formula, symmetry, system, functional, remark, result, experiment
MoTl3F6, R-3, -, r2SCAN+U, the magnetic order is undecided, net spin moment 0.30 μB/atom, -
LaSi2, P6/mmm, -, DFT (r2SCAN), -, formation enthalpy -0.67 eV per atom, LaSi2 (I41/amd): formation enthalpy -183 kJ/mol (298 K)
HfMnFe4, F-43m, -, DFT-PBEsol, -, "ρ_el-ph (T = 300 K, lowest-resistivity direction) 19.15 micro-ohm cm; mean spin polarisation of the phonon-limited current -13 %; magnitude of the mean spin polarization P of the phonon-limited conductivity 13 %; maximum current spin polarization in any direction (electron–phonon scattering only) 13 %", -
ScHO, R-3m, -, Boltzmann equation in the hybrid HSE06, -, "wave-like tunneling fraction of κ_L at 300 K from the Boltzmann transport equation with HSE06 6.36 %; lattice thermal conductivity anisotropy ratio κ_max/κ_min at 300 K (BTE, HSE06) 1.25; lattice contribution to the thermal conductivity at 300 K, minimized over direction (Boltzmann equation, HSE06 hybrid functional) 6.79 W/mK; average fractional linewidth Γ/ω at T = 300 K from the HSE06 phonon BTE 4.11 %; Tr(κ_ph)/3 at 300 K at the HSE06 level 7.9 W/mK", -
NaBiW2O8, I-4, -, hybrid DFT (HSE06), -, "calculated smallest direct band-gap energy E_g,dir 4.74 eV", "NaBiW2O8 (alloy, I41/a): band gap 3.6 eV (10 K, optical transmission)"
SrTl2Sb4Si4O20, P-31m, -, rev-vdW-DF2, -, atomic volume 15.9 Å³ per atom, -
VCuLi2S4, P-42m, temperature: 300, Boltzmann equation in r2SCAN, -, "mean κ_lat at T = 300 K obtained by solving the phonon Boltzmann equation with r2SCAN force constants 5.97 W/mK; smallest principal value of the lattice thermal conductivity tensor at 300 K calculated with the r²SCAN functional 3.20 W/mK; maximum-to-minimum directional phonon thermal conductivity ratio at 300 K from the r²SCAN functional 3.6; mode-averaged phonon linewidth normalized by frequency at 300 K with the r2SCAN meta-GGA 2.6 %; relative coherence contribution to the lattice thermal conductivity at 300 K (BTE, r2SCAN) 1.81 %", -
CsGaBi2Sb2, Pnma, -, r2SCAN+rVV10, -, density 6.56 g cm⁻³; decomposition energy ΔE_d (compound minus competing phases) -13 meV per atom; atomization energy per atom 2.72 eV per atom, -
Rb2Cs2Se, R-3m, -, DFT (r2SCAN), -, atomic volume 66.9 Å³ per atom, -
NiKF5, P2_1/c, -, DFT (r2SCAN), -, net spin moment 0.00 μB/atom, -
Be2CuNi, Fm-3m, -, "phonons alone in r2SCAN, at 300 K", -, "electron λ_mfp (300 K, r2SCAN) 12.1 nm", -
Ru4TiSi3, I4_1/amd, (110) facet, DFT (r2SCAN), -, surface energy σ 2.07 J m⁻², -
V2MoO8, Cmm2, -, hybrid DFT (HSE06), -, calculated energy band gap 2.12 eV, -
layered NbLiO2, -, -, hybrid DFT (HSE06), -, calculated energy band gap 2.41 eV, -
PtPdOs2Zr2Hf2Sb4, Pmm2, -, DFT (r2SCAN), -, "calculated smallest direct band-gap energy E_g,dir 1.29 eV", -
AgCa3HClF3, Imm2, -, TASK, -, calculated energy band gap 0.87 eV, -
Mo2SiSe2S4, P21/m, -, r2SCAN+rVV10, -, elastic shear modulus 35 GPa; modulus of elasticity 85 GPa, -
ordered Sn0.5Ge0.5S, Cmcm, -, r2SCAN+rVV10, -, bulk elastic modulus 32 GPa, -
AuAgI2, Ibam, -, HSEsol, -, net spin moment 0.00 μB/atom, -
Hf3TiRu4, Im-3m, spin-orbit: if heavy, "the bands' velocities (r2SCAN, with PBEsol's spin-orbit correction)", -, r2SCAN plasma frequency 4.16 eV, -
TaWCN, Pmm2, -, DFT (r2SCAN), -, density 15.29 g cm⁻³; decomposition energy ΔE_d (compound minus competing phases) 46 meV per atom; atomization energy per atom 7.80 eV per atom; DOS at the Fermi level 0.07 per eV per atom, -
Tl2Sb3AsO12, P312, -, r2SCAN+rVV10, -, plasma frequency along the a axis 2.25 eV; plasma energy along the b direction 2.25 eV; c-axis plasma energy ħω_p 3.00 eV; maximum plasma frequency over all directions 3.00 eV, -
WTaC2, P-6m2, -, DFT (r2SCAN), -, atomic volume 10.9 Å³ per atom, -
Cu2CaO4, Pbcm, -, r2SCAN+U, -, formation enthalpy -1.46 eV per atom, -